Calculated properties

At the WC level, tetragonal TaRh$_2$Zn (I4/mmm) shows a mean atomic volume of 14.4 Å³ per atom.
According to GGA-PBEsol, tetragonal ZrNi$_6$Al (P4/mmm) has a mean atomic volume of 11.7 Å³ per atom.
According to DFT-LDA, tetragonal Cr$_2$IrRh (P4/mmm) has a mean atomic volume of 12.3 Å³ per atom.
At the HSE level, cubic TiCuCoAl (F$\bar{4}$3m) (remark: doubtful: a missing or small moment may come from starting with too little spin, or none) shows a mean atomic volume of 12.7 Å³ per atom.
At the r²SCAN+rVV10 level, cubic Mg$_3$GaN (Pm$\bar{3}$m) shows a mean atomic volume of 15.4 Å³ per atom.
At the PET-OMat-S+D3(BJ) (machine-learned potential) level, hexagonal RbLiSe (P$\bar{6}$m2) shows a mean atomic volume of 27.1 Å³ per atom.
At the GGA-PBEsol level, TiCoRuCu (F-43m) shows a mean atomic volume of 12.5 Å³ per atom.
At the GGA-PBEsol level, W4Ti2C3Si3 (P3m1) shows a mean atomic volume of 12.4 Å³ per atom.
At the r²SCAN+SOC level, orthorhombic W$_2$PtRu (Amm2) shows a mean atomic volume of 15.0 Å³ per atom.
According to r²SCAN+rVV10, tetragonal PtCu$_4$ (I4/m) has a mean atomic volume of 12.2 Å³ per atom.
At the BEEF-vdW level, Mg6S5Se (C2/m) shows a mean atomic volume of 18.5 Å³ per atom.
According to vdW-DF3-opt2, Nb3W2 (R-3m) has a mean atomic volume of 16.9 Å³ per atom.
At the GGA-PBEsol level, cubic CaLaAuGa (F$\bar{4}$3m) shows a mean atomic volume of 24.6 Å³ per atom.
At the r²SCAN level, chalcopyrite copper thiogallate (I$\bar{4}$2d) shows a mean atomic volume of 18.6 Å³ per atom. Experimentally, it has a volume of 18.75 Å³/atom (diffraction).
According to HSE, luzonite Cu$_3$AsS$_4$ (uniaxial [100] strain of +3%) has a mean atomic volume of 18.6 Å³ per atom. Experiment gives unstrained Cu3AsS4 (Pmn21) a volume of 18.37 Å³/atom (diffraction).
According to r²SCAN+rVV10+SOC, rhombohedral GST-124 (GeSb$_2$Te$_4$) (R3m) has a mean atomic volume of 31.6 Å³ per atom.
According to HSE, MgSe (I-4m2) has a mean atomic volume of 26.4 Å³ per atom.
At the PET-MAD-S 1.6 (machine-learned potential) level, cubic dizirconium carbide (Fd$\bar{3}$m) shows a mean atomic volume of 17.8 Å³ per atom.
At the GGA-PBEsol level, rhombohedral barium metatitanate (R3m) shows a mean atomic volume of 12.7 Å³ per atom. Experiment gives BaTiO3 (R3m) a volume of 12.83 Å³/atom (diffraction).
At the r²SCAN+D3(BJ) level, monoclinic ordered TiS$_{0.5}$Se$_{1.5}$ (Pm) (uniaxial [100] strain of -3%) shows a mean atomic volume of 20.7 Å³ per atom.
According to HSE, orthorhombic SrIr$_2$B$_2$ (Fddd) has a mean atomic volume of 15.1 Å³ per atom. As measured, SrIr2B2 (Fddd) has a volume of 15.19 Å³/atom (diffraction).
At the DFT-LDA level, WC-type zirconium monotelluride (uniaxial [11$\bar{2}$0] strain of +1.5%) shows a mean atomic volume of 23.1 Å³ per atom. In experiments on unstrained ZrTe (P-6m2), the volume is 23.68 Å³/atom (diffraction).
According to mBEEF, tetragonal Fe$_3$AlSi$_2$ (P4/mmm) has a mean atomic volume of 10.4 Å³ per atom.
At the vdW-DF3-opt1 level, MgTiCuZn (F-43m) shows a mean atomic volume of 14.7 Å³ per atom.